Simulation summary

ScY<sub>2</sub>LaO<sub>6</sub> (space group Cm), (010)-oriented surface, 5.6 Å thick / r2SCAN+D3(BJ) / calculated smallest direct gap: 3.061 eV
HfCaO<sub>3</sub> (space group R-3), (11-20)-oriented surface, 11.0 Å thick / LDA / calculated smallest direct gap: 3.824 eV
LaOH (space group R-3m), (11-20) surface, 6.0 Å film / HSE06 / calculated smallest direct gap: 3.561 eV
ZnCd<sub>4</sub>O<sub>5</sub> (space group R3m), (11-20)-oriented surface, 7.0 Å thick / HISS / calculated smallest direct gap: 2.555 eV [expt.: Cd0.8Zn0.2O (alloy, Fm-3m): optical gap = 2.52 eV (film, Optical gap)]
Li<sub>4</sub>SSe (space group P4/mmm), (101)-oriented surface, 16.7 Å thick / HSE06 / calculated smallest direct gap: 4.141 eV
RbSbS<sub>2</sub> (space group P-1), (001)-oriented surface, 11.5 Å thick / GGA-PBEsol / calculated smallest direct gap: 1.775 eV
CsCdBiBr6 (space group P312), (11-20) surface, 3.6 Å film / HSE06 / calculated smallest direct gap: 3.558 eV
Sn<sub>3</sub>Se<sub>2</sub>S<sub>4</sub> (space group P-1), nanosheet, 2-layer slab / HSE06@PBE / calculated smallest direct gap: 2.083 eV
AlGaSc<sub>3</sub>N<sub>5</sub> (space group Imm2) / HSE06 / calculated smallest direct gap: 2.260 eV
ULi<sub>6</sub>O<sub>6</sub> (space group R-3m), (10-11)-oriented surface, 10.3 Å thick / rVV10+SOC / calculated smallest direct gap: 1.919 eV
BaLi<sub>2</sub>GeO<sub>4</sub> (space group I-42m), (100)-oriented surface, 8.1 Å thick / GW (G0W0@r2SCAN) / calculated smallest direct gap: 5.493 eV
alpha-Bi<sub>2</sub>Te<sub>3</sub>, nanosheet, 1-layer / HSE06 / calculated smallest direct gap: 1.732 eV [expt.: bulk Bi2Te3 (R-3m): smallest direct gap = 0.18 eV]